Formula; Symmetry; System; lab value; Theory; Remark; Result
Ni2AgCuAl2; Amm2; -; -; PBEsol; -; theoretical bandgap 0.0 eV
TiWN2; P-6m2; +2% biaxial strain in the (0001) plane; -; PBEsol+SOC; -; mean Fermi velocity ⟨v_F⟩ 2.798 10⁵ m/s
GeSi5; P3m1; +2% uniaxial strain along [0001], other dimensions held; -; GFN1-xTB (tight binding); -; "directionally averaged hole effective mass (harmonic mean) 0.287 mₑ; ΔE vs. the undeformed cell 4.173 meV/atom; tension-positive uniaxial stress 2.938 GPa"
aluminum nitride; F-43m; +2% biaxial strain in the (111) plane, other dimensions held; unstrained AlN (zinc blende, F-43m): band gap 5.34 eV (indirect); PBE+D3(BJ)-ATM; -; theoretical bandgap 3.2 eV
CsKMnF4; I4mm; on the lattice of RbKMnF4; -; HSE06; -; highest spin moment of any atom 4.627 μB
Au2PtSnO4; P-3m1; -; -; PBE; -; "density 10.34 g cm⁻³; mean Pt-site bond distance (CN = 6) 2.156 Å"
strontium lanthanum gallate; I4mm; -1.5% biaxial strain in the (110) plane; -; vdW-DF-cx; -; m_e* 0.72 mₑ
WSeTe; P63mc; -; -; PBE+D3(BJ); -; lowest zone-center optical phonon frequency (negative if imaginary) 27.80 cm⁻¹
Li6PAs; P-6m2; -; -; optB86b-vdW; -; cell volume per atom 15 A^3/atom
MgZnO2; Cm; -; -; LDA; doubtful: it includes the strain energy of another functional's geometry; energy relative to the ordered C2/m structure -3.783 meV/atom
Ta2Nb2CN3; P4/mmm; at 6 GPa; -; r2SCAN; -; "lattice parameter along the a axis 4.400 Å; length of lattice vector c 4.396 Å; density 11.74 g cm⁻³; average nearest-neighbor distance ⟨d_NN⟩ 2.198 Å; minimum first-shell coordination distance d_min of Ta 2.198 Å; maximum first-shell Ta–neighbour separation r_max 2.200 Å"
manganese sulfide; P6_3/mmc; -1.6% uniaxial strain along [11-20]; unstrained MnS (F-43m): volume 21.95 Å³/atom (diffraction); PBE; -; cell volume per atom 16 A^3/atom
Cr2NiO3; P-3m1; -; -; optB88-vdW; -; "density of states within about 0.4 eV of the Fermi energy 0.982 states/eV per atom; highest spin moment of any atom 3.001 μB"
NiO8ICl; R3; -; -; rVV10; -; theoretical bandgap 1.0 eV
MgAl3; Cmmm; -; -; MACE-MPA-0 (machine-learned potential); -; lowest zone-center optical phonon frequency (negative if imaginary) 89.10 cm⁻¹
La2Mn3AuSi4; P-4m2; -; -; PET-OMat-S (machine-learned potential); -; K_0 97 GPa